First-principles data

r²SCAN gives SnSi5 in P3m1, trigonal ((0001) in-plane biaxial strain of +1.2%) (remark: without LO-TO splitting) a highest-frequency Γ mode without LO–TO splitting of 491 1/cm.

GGA-PBE predicts that Li2CdMn3O8 in R-3m, rhombohedral (remark: without LO-TO splitting) has a highest-frequency Γ mode without LO–TO splitting of 625 1/cm.

MACE-MPA-0 (machine-learned potential) predicts that BaCaYAsO6 in F-43m, cubic (remark: without LO-TO splitting) has a highest-frequency Γ mode without LO–TO splitting of 740 1/cm.

PET-OMat-S (machine-learned potential) gives RuCoPtNi in Pmmm, orthorhombic (remark: not the ground state; without LO-TO splitting) a highest-frequency Γ mode without LO–TO splitting of 231 1/cm.

GGA-PBEsol gives Pb2TiSnO6 in P4/mmm, tetragonal (remark: without LO-TO splitting) a highest-frequency Γ mode without LO–TO splitting of 742 1/cm.

SevenNet-l3i5 (machine-learned potential) predicts that Mg4Hg3O7 in R-3m (remark: without LO-TO splitting) has a highest-frequency Γ mode without LO–TO splitting of 572 1/cm.

PET-OMAD-S (machine-learned potential) predicts that zincblende gallium bismide in F-43m, cubic (at p = 4 GPa) (remark: without LO-TO splitting) has a highest-frequency Γ mode without LO–TO splitting of 197 1/cm.

GFN1-xTB (tight binding) gives In6PAs5 in P3m1, trigonal (remark: without LO-TO splitting) a highest-frequency Γ mode without LO–TO splitting of 335 1/cm.

MACE-MPA-0 (machine-learned potential) predicts that NaLaHf2O6 in Amm2, orthorhombic (remark: without LO-TO splitting) has a highest-frequency Γ mode without LO–TO splitting of 786 1/cm.

GGA-PBE predicts that LaBiS3 in P3m1, trigonal (same cell size and shape as LaYS3) (remark: without LO-TO splitting) has a highest-frequency Γ mode without LO–TO splitting of 256 1/cm.

GGA-PBEsol gives Mg3S2Se in I-4m2, tetragonal (remark: without LO-TO splitting) a highest-frequency Γ mode without LO–TO splitting of 367 1/cm.

GGA-PBE predicts that tetragonal hafnium dioxide (+4.5% shear deformation between [100] and [001]) (remark: without LO-TO splitting) has a highest-frequency Γ mode without LO–TO splitting of 664 1/cm. Experiment gives unstrained HfO2 (monoclinic, P21/c) a highest zone-centre phonon of 774 cm⁻¹ (highest Raman-active mode, Raman spectroscopy).

SevenNet-l3i5+D3(BJ) (machine-learned potential) predicts that ordered In0.5Ga0.5Te in R3m, rhombohedral (remark: without LO-TO splitting) has a highest-frequency Γ mode without LO–TO splitting of 228 1/cm.

PET-OMAD-S (machine-learned potential) predicts that Ga4Sb3Bi in Amm2, orthorhombic (remark: without LO-TO splitting) has a highest-frequency Γ mode without LO–TO splitting of 208 1/cm.

PET-OMAD-S (machine-learned potential) gives ordered W0.75Mo0.25O3 in I4mm, tetragonal (remark: without LO-TO splitting) a highest-frequency Γ mode without LO–TO splitting of 1027 1/cm.

GGA-PBEsol gives a two-dimensional crystal of ordered Ge0.5Sn0.5SSe (both in-plane lattice constants changed by -2.4%) (remark: without LO-TO splitting) a highest-frequency Γ mode without LO–TO splitting of 362 1/cm.

PET-MAD-S 1.6 (machine-learned potential) predicts that ordered Cd0.5Zn0.5S0.5Se0.5 in Pmm2, orthorhombic (-0.8% [001] uniaxial strain) (remark: without LO-TO splitting) has a highest-frequency Γ mode without LO–TO splitting of 274 1/cm.

PBEsol+D3 gives trigonal Se in P3221 (-1.6% biaxial strain in the (0001) plane) (remark: without LO-TO splitting) a highest-frequency Γ mode without LO–TO splitting of 198 1/cm. In the lab, unstrained Se (trigonal, P3121) shows a highest zone-centre phonon of 29.5 meV (A1 mode, Raman).

SevenNet-l3i5 (machine-learned potential) gives alpha-manganese monosulfide (at p = 12 GPa) (remark: not the ground state; without LO-TO splitting) a highest-frequency Γ mode without LO–TO splitting of 190 1/cm. Experimentally, MnS (rock salt, Fm-3m) at ambient pressure has a highest zone-centre phonon of 185 cm⁻¹ (infrared reflectance).

MACE-MPA-0 (machine-learned potential) predicts that Fe3Rh3AsP2 in Pm, monoclinic (remark: without LO-TO splitting) has a highest-frequency Γ mode without LO–TO splitting of 368 1/cm.

PBE+D3(BJ) gives LuScO2Br2 in P4mm, tetragonal ((001) in-plane biaxial strain of -3.6%) (remark: without LO-TO splitting) a highest-frequency Γ mode without LO–TO splitting of 640 1/cm.

WC gives ordered Mg0.5Zn0.5O in R3m, rhombohedral ((0001) in-plane biaxial strain of +0.5%) (remark: without LO-TO splitting) a highest-frequency Γ mode without LO–TO splitting of 545 1/cm.

PET-OMat-S (machine-learned potential) gives Fe4As in P-43m (remark: without LO-TO splitting) a highest-frequency Γ mode without LO–TO splitting of 365 1/cm.

DFT-LDA predicts that wurtzite indium(III) antimonide ((11-20) in-plane biaxial strain of +2%) (remark: without LO-TO splitting) has a highest-frequency Γ mode without LO–TO splitting of 177 1/cm. In the lab, unstrained InSb (zinc blende, F-43m) shows a highest zone-centre phonon of 180 cm⁻¹ (Raman spectroscopy).